Calculated properties

Task: estimate the HSE06 result for trigonal F3HgSr (space group P-3m1).
Answer: calculated band gap 2.6 eV

Task: estimate the HSE06 result for Lu(OH)3 (space group Cc).
Answer: calculated band gap 6.5 eV

Task: estimate the PBE result for cubic Ru3Sm (space group Pm-3m) (remark: 4f levels left out).
Answer: calculated band gap 0.0 eV

Task: estimate the r²SCAN result for tetragonal Fe2RaS4 (space group I422).
Answer: calculated band gap 1.3 eV

Task: estimate the HSE06 result for N2S3O2 (space group C2/c).
Answer: calculated band gap 2.1 eV

Q: What does r2SCAN+U give for orthorhombic F6KMn2 (space group Ima2)?
A: The calculated band gap is 0.4 eV.

Q: What does HSE06 give for monoclinic NdS3Tm (space group P21/m) (remark: 4f levels left out)?
A: The calculated band gap is 1.3 eV.

Task: estimate the HSE06 result for orthorhombic BaNO3Re (space group Pnma).
Answer: calculated band gap 4.8 eV

Q: What does r²SCAN give for tetragonal Fe2HfSi2 (space group I4/mmm) (non-spin-polarized)?
A: The calculated band gap is 0.0 eV.

Task: estimate the r2SCAN+rVV10 result for BaCrAs (space group P4/nmm).
Answer: calculated band gap 0.0 eV

Task: estimate the HSE06 result for cubic MgWO4 (magnesium wolframate) (space group F-43m).
Answer: calculated band gap 6.7 eV
Experimentally, MgWO4 (wolframite, monoclinic, P2/c) has a band gap of 4.06 eV.

Q: What does r2SCAN+D3 give for triclinic C2H5S2Cl9 (space group P1)?
A: The calculated band gap is 3.0 eV.

Task: estimate the HSEsol result for orthorhombic Cs2PdCl4 (caesium tetrachloropalladate(II)) (space group Immm).
Answer: calculated band gap 3.6 eV

Q: What does r²SCAN give for tetragonal BaK2SnTe4 (space group I-42m)?
A: The calculated band gap is 1.2 eV.

Q: What does HSE06 give for Na2PdSe2 (space group Cmc21)?
A: The calculated band gap is 1.6 eV.

Q: What does r2SCAN+U give for orthorhombic NiTeO3·H2O (space group Ama2)?
A: The calculated band gap is 3.2 eV.

Q: What does HSE06 give for BaPS3 (space group P21/c)?
A: The calculated band gap is 4.3 eV.
In experiments on it, the band gap is 4.3 eV (powder, 295 K, UV-vis diffuse reflectance).

Q: What does HSE06 give for tetragonal Ca(BH4)2 (calcium tetrahydroborate) (space group I-42d)?
A: The calculated band gap is 7.6 eV.

Q: What does HSE06 give for orthorhombic Ba2O4Po (space group Cmce)?
A: The calculated band gap is 1.0 eV.

Task: estimate the HSE06 result for CsK2Zn3Sb3 (space group P63/mcm).
Answer: calculated band gap 1.3 eV

Task: estimate the DD-r2SCANH with spin-orbit coupling result for monoclinic CuF4Li (space group P21/c).
Answer: calculated band gap 4.2 eV

Q: What does HSE06 give for elpasolite cesium lanthanum lithium bromide (space group Fm-3m)?
A: The calculated band gap is 5.3 eV.

Q: What does r²SCAN give for YHfN2 (space group R-3m)?
A: The calculated band gap is 0.0 eV.

Task: estimate the r²SCAN result for monoclinic AgNa3O8P2 (space group C2/m).
Answer: calculated band gap 0.5 eV